Simulation summary

Calculations on rock-salt plutonium monosulphide with DFT-PBEsol yield a length of lattice vector a of 5.503 angstrom, a calculated density of 11.01 g cm⁻³, a mean nearest-neighbour (NN) spacing of 2.751 angstrom and an average distance between S and its 6 nearest neighbours of 2.751 angstrom. In the lab, it shows a = 5.536 Å (300 K) and a density of 10.6 g/cm³ (NaCl type, from X-ray cell).
Calculations on tetragonal Ga8CoTb2 (space group P4/mmm) with DFT-PBEsol (remark: not the ground state) yield a length of lattice vector a of 4.161 angstrom and a unit cell dimension c of 10.88 angstrom. In the lab, Ga8CoTb2 (P4/mmm) shows a = 4.243, c = 11.043 Å (tetragonal Ho2CoGa8 type, powder XRD).